Calculated properties

Q: What does r2SCAN give for Li3Ce2C4O12F (P63/mmc)?
A: The net spin moment is 0.1 μB per atom.

Q: What does PBEsol give for substitutional phosphorus on the sulfur site (P_S) (4-fold site) in monoclinic titanium vanadium sulfide (TiVS3) (P21/m) (1 in every 18 substituted) (remark: doubtful: it relaxed to a cell whose proportions differ from the given one's by over 8%)?
A: The substitution energy E_sub is 1.3 eV.

Task: estimate the PBEsol result for orthorhombic Mn-Fe-Pt-Ni compound Mn2Fe2PtNi (Amm2) (remark: doubtful).
Answer: volume 11 Å³/atom

Q: What does rev-vdW-DF2 give for As substituting for Te in 1T-HfTe2 (P-3m1) (1 in 18)?
A: The substitution energy E_sub is 0.7 eV.

Task: estimate the PBEsol result for the neutral gallium vacancy (V_Ga) (5-fold site) in tetragonal ordered CaRh2In0.5Ga1.5 (P-4m2) (calculated in a cell of 30 atoms).
Answer: electronic density of states near the Fermi level (within about 0.4 eV) 0.503 states/eV per atom

Task: estimate the r2SCAN result for a (1 0 1)-oriented tetragonal Pd-Zn-Al compound Pd5Zn4Al surface (P4/mmm) (9.0 Å thick film).
Answer: work function φ 4.2 eV

Q: What does r2SCAN give for La2YRhPd2Sn3 (Amm2)?
A: The a is 4.113 Å, the unit cell dimension b is 13.25 Å, the c is 7.593 Å, the density ρ is 8.335 g/cm^3, the average nearest-neighbor distance is 2.899 Å and the smallest interatomic separation is 2.768 Å.

Q: What does LDA give for substitutional arsenic on the selenium site (As_Se) (site 5 of 5) in trigonal ZrSSe (P3m1) (1 in every 15 substituted) (remark: doubtful: it includes the strain energy of another functional's geometry)?
A: The substitution energy E_sub is 1.9 eV.

Task: estimate the N12 result for a (1 1 0)-oriented tetragonal Ag-Cu-Zn compound AgCu2Zn3 surface (P4/mmm) (8.0 Å thick film).
Answer: work function φ 4.2 eV

Q: What does PET-OMat-S (machine-learned potential) give for monoclinic Co-Ni-Al compound CoNi4Al5 (C2/m)?
A: The volume is 12 Å³/atom.

Q: What does PBEsol give for hexagonal zirconium titanium antimonide (ZrTi6Sb6) (P6/mmm) (remark: without LO-TO splitting)?
A: The ω_max(Γ) is 305 1/cm.

Q: What does PBEsol give for a neutral germanium-on-hafnium antisite defect (Ge_Hf) in hexagonal Hf2GeSb (P63/mmc) (32 atoms per supercell, pure elements as reference) (remark: doubtful)?
A: The formation energy E_f is 3.0 eV.

Task: estimate the BEEF-vdW result for a (110) thin film of iron germanide (Fe2Ge) (~11 Å thick, outermost Fe replaced by Ru).
Answer: electronic density of states near the Fermi level (within about 0.2 eV) 0.906 states/eV per atom, spin polarisation near the Fermi level -13.23 % and largest local spin magnetic moment μ_spin 2.173 μB

Task: estimate the HSE06 result for a neutral platinum-on-nickel antisite defect (Pt_Ni) in rhombohedral cobalt platinum nickel silicide (CoPtNiSi3) (R3m) (calculated in a cell of 24 atoms).
Answer: electronic density of states near the Fermi level (within about 0.4 eV) 0.360 states/eV per atom

Task: estimate the SevenNet-l3i5 (machine-learned potential) result for monoclinic Ti-Pt-Zn compound TiPt2Zn2 (C2/m) (remark: without LO-TO splitting).
Answer: ω_max(Γ) 221 1/cm

Task: estimate the PBEsol result for orthorhombic titanium manganese antimonide (TiMnSb) (Pnma).
Answer: lowest optical phonon frequency at Γ (imaginary shown as negative) 52.84 1/cm

Task: estimate the r2SCAN result for tetragonal cobalt silicide (Co3Si) (I4/mmm).
Answer: electronic density of states near the Fermi level (within about 0.4 eV) 0.653 states/eV per atom, spin polarisation near the Fermi level -49.17 %, VRH shear modulus G 103.9 GPa, modulus of elasticity (Hill average) 270.4 GPa, largest local spin magnetic moment μ_spin 1.790 μB and Poisson's ratio ν_H in the Hill approximation 0.301

Q: What does HSE06+D3(BJ) give for a sheet of ThNI (P4/nmm) (3 layers)?
A: The calculated direct gap E_g,dir is 3.781 eV.

Q: What does PBEsol give for a (11-20)-oriented trigonal ordered CaAuP0.5Sb0.5 surface (P3m1) (8.9 Å thick film)?
A: The ionization potential (IP) is 4.0 eV.

Task: estimate the BEEF-vdW result for orthorhombic Ag-In compound Ag2In (Pnma).
Answer: electronic density of states near the Fermi level (within about 0.4 eV) 0.297 states/eV per atom

Q: What does HSE06 give for a (0 0 1)-oriented orthorhombic Ti-Ir-Rh compound Ti2IrRh surface (Cmcm) (4.3 Å thick film)?
A: The electronic density of states near the Fermi level (within about 0.2 eV) is 0.576 states/eV per atom.

Q: What does r2SCAN+rVV10 give for hexagonal Y3Sc3RhPbSi (P-6) (remark: doubtful: it includes the strain energy of another functional's geometry)?
A: The ΔE_f is -0.7 eV atom⁻¹.

Task: estimate the HSE06 result for substitutional antimony on the lead site (Sb_Pb) in cubic Ti-Pd-Pb compound TiPdPb (F-43m) (1 in every 8 substituted).
Answer: calculated width of the largest electronic gap close to E_F 0.560 eV and calculated highest occupied to lowest unoccupied eigenvalue gap 0.000 eV

Task: estimate the PET-OMAD-S (machine-learned potential) result for a neutral As vacancy (next to 2 Al and 2 Ga) in Ga3AlAs2Sb2 (C2) (48-atom cell, from the pure elements).
Answer: formation energy E_f 2.9 eV

Task: estimate the r2SCAN result for a (1 0 0)-oriented tetragonal Zr-Ni-Ga compound Zr4NiGa surface (I422) (13.3 Å thick film).
Answer: average nearest-neighbor distance 2.696 Å, geometric slab thickness excluding atomic radii 11.72 Å and smallest interatomic separation 2.572 Å

Task: estimate the PBEsol result for a (0 1 0)-oriented monoclinic Ag2SiSe3 surface (P21/c) (6.9 Å thick film).
Answer: γ_surf 0.2 J/m^2

Task: estimate the PBEsol result for Y2Rh3Au (R-3m).
Answer: electronic density of states near the Fermi level (within about 0.4 eV) 0.784 states/eV per atom

Task: estimate the HSE06 result for a (1 1 0)-oriented tetragonal Zr-Ta-Ir compound ZrTaIr2 surface (P4/mmm) (10.5 Å thick film).
Answer: calculated E_g 0.0 eV

Q: What does SOGGA give for tetragonal barium antimonide (BaSb2) (I41/amd)?
A: The volume is 31 Å³/atom.
Measurements on BaSb2 (P21/m) find a volume of 34.73 Å³/atom (293 K, diffraction).

Task: estimate the PBEsol result for a neutral Al vacancy in Sc9HfAl2 (P4/mmm) (24-atom cell).
Answer: electronic density of states near the Fermi level (within about 0.4 eV) 1.490 states/eV per atom

Q: What does r2SCAN give for Au3Ge2 (P-1)?
A: The volume is 19 Å³/atom.

Q: What does PBEsol+DMFT give for a 2D sheet of tetragonal vanadium telluride (VTe4) (P4/nbm) (layer number N = 1)?
A: The long-time d-shell moment in the paramagnet (maximum over sites) is 1.594 μB and the highest instantaneous on-site magnetic moment of the d electrons is 2.276 μB.